{"formula": "tetragonal ordered Ba0.5Ca0.5Be2N2", "sg": "P4/nbm", "xc": "DD-r²SCANH with spin-orbit coupling", "computed band gap [eV]": 3.3}
{"formula": "trigonal Mg3Nb6O11", "sg": "P-3m1", "xc": "HSE06", "computed band gap [eV]": 1.2}
{"formula": "V18Te17", "sg": "P-6m2", "xc": "r²SCAN+rVV10", "computed band gap [eV]": 0.9}
{"formula": "rhombohedral PbSnO3", "sg": "R-3", "xc": "HSE06", "computed band gap [eV]": 4.3, "lab value": "PbSnO3 (Fd-3m): band gap 2.8 eV (powder, UV-vis diffuse reflectance)"}
{"formula": "rhombohedral TlScTe2", "sg": "R-3m", "xc": "HSE06", "computed band gap [eV]": 0.5}
{"formula": "triclinic BaSbF7", "sg": "P-1", "xc": "HSE06", "computed band gap [eV]": 5.7}
{"formula": "monoclinic GeNbVTe4", "sg": "P21", "xc": "HSE06", "computed band gap [eV]": 0.5}
{"formula": "monoclinic PbGaF7", "sg": "P21", "xc": "HSE06", "computed band gap [eV]": 3.3}
{"formula": "tetragonal Li2LuYO4", "sg": "I-4m2", "xc": "PBE0", "computed band gap [eV]": 6.5}
{"formula": "monoclinic Y2MgBe2Si2O10", "sg": "P21/c", "xc": "HSE06", "computed band gap [eV]": 5.8}
{"formula": "Sr3SnSe4", "sg": "I-43m", "xc": "G0W0 with spin-orbit coupling", "computed band gap [eV]": 3.2}
{"formula": "trigonal BaZn2B3As2N3", "sg": "P321", "xc": "r2SCAN", "computed band gap [eV]": 1.0}
{"formula": "rhombohedral K2Si2H7", "sg": "R3", "xc": "DD-RSH-CAM", "computed band gap [eV]": 5.0}
{"formula": "orthorhombic SrMg23O24", "sg": "Cmmm", "xc": "HSE06", "computed band gap [eV]": 6.2}
{"formula": "tetragonal CuAlTe2", "sg": "I-42d", "xc": "an optimally tuned hybrid with spin-orbit coupling", "computed band gap [eV]": 2.2, "lab value": "band gap 2.06 eV (approximate)"}
{"formula": "orthorhombic VO", "sg": "Pmmn", "xc": "HSE06", "computed band gap [eV]": 3.3}